Simulation summary

PBEsol run on LaLuAl₂O₆ (lanthanum lutetium aluminum oxide) (P3̄m1) finished: CBM effective mass = 0.37 m_0
PBEsol run on rock-salt KBr finished: volume per atom = 35.2 Å3/atom [observed: volume = 35.69 Å³/atom (diffraction)]
rev-vdW-DF2 run on WRe3Se3Te5 (P3m1) finished: electronic density of states near the Fermi level (within about 0.4 eV) = 0.654 states/eV per atom, spin polarization P close to the Fermi level = 5.71 %, max. atomic spin moment ms = 0.378 Bohr magnetons
PBEsol run on MoTaS₃Se (P3m1), on the lattice of MoReS3Se finished: electronic density of states near the Fermi level (within about 0.2 eV) = 0.404 states/eV per atom
PBE+U run on Ba₃Sr₂Cr₅O₁₅ (barium strontium chromium oxide) (Cmmm) finished: unit cell dimension a = 5.598 Å, unit-cell edge length b = 27.96 Å, lattice parameter c = 3.906 Å
SevenNet-l3i5 (machine-learned potential) run on YSc₂InN₄ (yttrium scandium indium nitride) (I4̄m2), +0.75% biaxial strain in the (001) plane finished: volume per atom = 12.9 Å3/atom
PBEsol run on intermetallic TiCo (P6̄m2) finished: formation energy per atom = -0.03 eV per atom [observed: TiCo (Pm-3m): formation enthalpy = -0.428 eV/atom (298 K, direct synthesis calorimetry)]
PBEsol run on ZrTiSi₂ (zirconium titanium silicide) (P2₁/m), +1% biaxial strain in the (100) plane finished: unit cell dimension a = 5.110 Å, unit-cell edge length b = 3.731 Å, lattice parameter c = 6.801 Å, density = 5.003 g/cm^3, average nearest-neighbor distance ⟨dNN⟩ = 2.539 Å, minimum distance from Zr to its nearest neighbors = 2.654 Å
GW (G₀W₀@PBE) run on wurtzite AlN (P6₃mc), +2.4% uniaxial strain along [11-20] finished: calculated E_gap = 5.30 eV [observed: unstrained AlN (2H, P63mc): band gap = 6.2 eV (300 K)]
PBE run on HgZnSe2 (R-3m) (remark: doubtful: it includes the strain energy of another functional's geometry) finished: formation energy per atom = -0.21 eV per atom
PET-OMat-S (machine-learned potential) run on Ga₂Al₃As₄Sb (R3m), +3.6% biaxial strain in the (10-10) plane finished: volume per atom = 26.2 Å3/atom
SevenNet-l3i5 (machine-learned potential) run on MgCdZnO3 (Cm) finished: formation energy per atom = -1.67 eV per atom
optB88-vdW run on intermetallic BeAu₂ (I4/mmm) finished: electronic density of states near the Fermi level (within about 0.2 eV) = 0.245 states/eV per atom, avg. Fermi velocity vF = 11.19 10⁵ m/s
r2SCAN run on ThAu (Cmcm), -3% biaxial strain in the (001) plane finished: maximum first-shell Au–neighbour separation r_max = 3.188 Å, strain perpendicular to the (001) plane = 3.733 %
PBE run on BaTaO₃ (barium tantalum oxide) (Pm3̄m) (remark: without LO-TO splitting) finished: highest-frequency Γ mode without LO–TO splitting = 536 cm^-1
MACE-MPA-0+D3(BJ) (machine-learned potential) run on In₂SeS (Pm), -3% uniaxial strain along [100], other dimensions held finished: energy difference ΔE with respect to the unstrained lattice = 6.260 meV/atom, applied uniaxial stress (σ > 0 for tension) = -2.375 GPa
PET-MAD-S 1.6 (machine-learned potential) run on intermetallic In₄GaBi₅ (R3m) finished: volume per atom = 37.1 Å3/atom
PBEsol run on Cs₂AuF₄ (cesium gold fluoride) (I4/mmm) (remark: doubtful: it includes the strain energy of another functional's geometry) finished: formation energy per atom = -1.94 eV per atom
AM05 run on SrHfH₆ (strontium hafnium hydride) (R3̄m) (remark: doubtful: it includes the strain energy of another functional's geometry) finished: formation energy per atom = -0.35 eV per atom
PBE+U run on intermetallic Cs₂GdAu₇ (Cmcm) finished: max. atomic spin moment ms = 6.910 Bohr magnetons
PBE run on fluorite-type CoSi₂ (remark: without LO-TO splitting) finished: highest-frequency Γ mode without LO–TO splitting = 332 cm^-1
PBE run on GaP (gallium phosphide) (R3̄m), -0.8% biaxial strain in the (10-10) plane finished: strain perpendicular to the (101̄0) plane = 0.395 %
vdW-DF-cx run on intermetallic CoNi₂Sn₆ (Immm) (remark: doubtful: it includes the strain energy of another functional's geometry) finished: formation energy per atom = -0.12 eV per atom
PBE run on Pb₄SSe₂Te (R3m), +0.5% biaxial strain in the (0001) plane (remark: doubtful) finished: hole effective mass (harmonic mean over directions) = 0.141 m_0
CHGNet 0.3.0 (machine-learned potential) run on Li₄WO₄ (lithium tungsten oxide) (I4/m) finished: arithmetic mean of the Voigt and Reuss shear moduli = 17.72 GPa, Hill Young's modulus EH = 46.82 GPa, elastic stiffness c11 = 81.83 GPa, elastic stiffness c12 = 38.89 GPa, elastic stiffness c13 = 29.04 GPa, elastic stiffness c33 = 50.79 GPa
PBEsol+D3(BJ) run on intermetallic AuAgGa₂ (Fm3̄m), at 6 GPa finished: calculated E_gap = 0.00 eV
r2SCAN run on GeSn5N8 (F-43m), +3% uniaxial strain along [001] finished: volume per atom = 12.8 Å3/atom
PBEsol run on ScPt3 (Pm-3m), on the lattice of YPt3 (remark: without LO-TO splitting) finished: highest-frequency Γ mode without LO–TO splitting = 188 cm^-1
LDA run on Y₂O₃ (yttrium oxide) (R3̄c) (remark: without LO-TO splitting) finished: highest-frequency Γ mode without LO–TO splitting = 597 cm^-1 [observed: Y2O3 (Ia-3): highest zone-centre phonon = 592 cm⁻¹ (powder, Raman)]
r2SCAN run on Cu2ScGaO4 (P-3m1) finished: formation energy per atom = -2.02 eV per atom
PET-MAD-S 1.6 (machine-learned potential) run on face-centered cubic Re finished: K0 = 296 GPa [observed: Re (hcp, P63/mmc): bulk modulus = 372 GPa]
PBE run on HfNbCo₂Si₂ (hafnium niobium cobalt silicide) (Pmc2₁) finished: electronic density of states near the Fermi level (within about 0.4 eV) = 0.625 states/eV per atom